PBE+D3(BJ) run on VNb3S4Se4 in No. 164, +1% biaxial strain in the (0001) plane finished: atomic volume = 19.3 Å3/atom
DFT (r2SCAN) run on Mn2Co2OF6 in Fd-3m finished: largest single-site spin moment (m_max) = 4.640 Bohr magnetons
PET-MAD-S 1.6 (machine-learned potential) run on wurtzite boron phosphide finished: minimum optical phonon frequency ω_min at the Γ point (imaginary modes negative) = 228.8 1/cm
DFT (PBE) run on Cd7Se2Te5 in No. 160, on the lattice of Hg7Se2Te5 (remark: doubtful: the gap is so narrow that the bands may be inverted) finished: electron band mass = 0.04 mₑ
PET-OMAD-S (machine-learned potential) run on HfPdSi4 (hafnium palladium silicide) in No. 38, at 4 GPa (remark: doubtful: it relaxed to a cell whose proportions differ from the given one's by over 8%) finished: atomic volume = 14.5 Å3/atom
DFT (PBEsol) run on Ag-Cu-Ni-Sn compound AgCuNiSn in No. 216 finished: density of electronic states g(E) within roughly 0.2 eV on either side of the Fermi level = 0.402 states/eV per atom, Fermi-surface average of v_F = 8.218 10⁵ m/s
DFT (PBE) run on In2GaAl3N6 (indium gallium aluminum nitride) in No. 157, P31m order with 33% unlike pairs finished: directionally averaged hole effective mass (harmonic mean) = 0.609 mₑ, relative energy taking the P31m atomic ordering with 67% unlike-species pairs as zero = 12.25 meV atom⁻¹
DFT (PBE) run on Ba2ZrNbO6 in P4/mmm, -4.5% uniaxial strain along [001], other dimensions held finished: computed E_gap = 0.00 eV
DFT (PBE) run on lithium hydride (LiH) in No. 225, -2% uniaxial strain along [111] (remark: without LO-TO splitting) finished: highest optical phonon frequency at Γ = 608 1/cm [experiment: unstrained LiH (Fm-3m): highest zone-centre phonon 592.4 cm⁻¹]
revTPSS run on NbW2Mo3C6 (niobium tungsten molybdenum carbide) in No. 156 finished: density of electronic states g(E) within roughly 0.4 eV on either side of the Fermi level = 0.284 states/eV per atom
DFT (PBE) run on molybdenum trioxide (MoO3), 2D sheet (remark: doubtful) finished: longest Mo bond length in the first coordination shell = 2.193 Å
rev-vdW-DF2 run on ScGe2SbTe5 in P3m1 finished: atomic volume = 29.2 Å3/atom
DFT (PBE) run on Al7P2As5 in No. 160, -1% biaxial strain in the (0001) plane finished: atomic volume = 22.4 Å3/atom
DFT (PBEsol) run on KLaZr2O6 (potassium lanthanum zirconium oxide) in No. 25, at 2 GPa finished: computed E_g (direct) = 3.379 eV
DFT (PBE) run on Bi2Al4O9 (bismuth aluminum oxide) in No. 55, +2% biaxial strain in the (001) plane finished: energy relative to the unstrained structure = 6.742 meV atom⁻¹, mean biaxial stress (tension positive) = 4.256 GPa
SevenNet-l3i5+D3(BJ) (machine-learned potential) run on ordered PbBr0.5I1.5 in No. 156 finished: G_H = 5.36 GPa, Young's modulus (Voigt–Reuss–Hill average) = 14.11 GPa, elastic constant C11 = 23.28 GPa, elastic constant C12 = 10.67 GPa, elastic constant C13 = 8.40 GPa, elastic constant C33 = 15.88 GPa
DFT (PBE) run on beta-tin nitride, -1% biaxial strain in the (11-20) plane finished: energy relative to the unstrained structure = 1.890 meV atom⁻¹, mean biaxial stress (tension positive) = -1.688 GPa
HSE06@PBE run on ordered GeS0.5Se0.5 in No. 11, -1.5% uniaxial strain along [010] finished: computed E_g (direct) = 1.543 eV [experiment: unstrained GeS0.5Se0.5 (alloy, Pnma): smallest direct gap 1.38 eV (polarised absorption and photoreflectance)]
DFT-LDA run on Si2CGe in P3m1 finished: atomic volume = 14.6 Å3/atom
DFT-LDA run on KCoO2 in Cmme, +3% biaxial strain in the (001) plane finished: largest single-site spin moment (m_max) = 2.232 Bohr magnetons, energy relative to the unstrained structure = 15.35 meV atom⁻¹, mean biaxial stress (tension positive) = 6.036 GPa
LAK run on rock salt europium monoxide, -0.5% uniaxial strain along [111] finished: Fermi-surface average of v_F = 1.370 10⁵ m/s, largest single-site spin moment (m_max) = 6.475 Bohr magnetons, energy relative to the unstrained structure = 0.253 meV atom⁻¹, σ_uniaxial (tensile > 0) = -0.653 GPa [experiment: unstrained EuO (rock salt, Fm-3m): ordered moment 6.9 μB (for Eu)]
DFT (r2SCAN) run on Nb4TiCN4 in No. 160, at 7.5 GPa finished: unit-cell parameter a = 3.073 Å, c-axis length = 38.05 Å, crystallographic density D_x = 7.804 g/cm3, average nearest-neighbour interatomic distance = 2.158 Å
LDA (VWN) run on CdSnO2 in P4mm (remark: doubtful) finished: directionally averaged hole effective mass (harmonic mean) = 0.757 mₑ
DFT (PBE) run on Ta in Fm-3m finished: atomic volume = 18.8 Å3/atom [experiment: Ta (P-421m): volume 18.34 Å³/atom (diffraction)]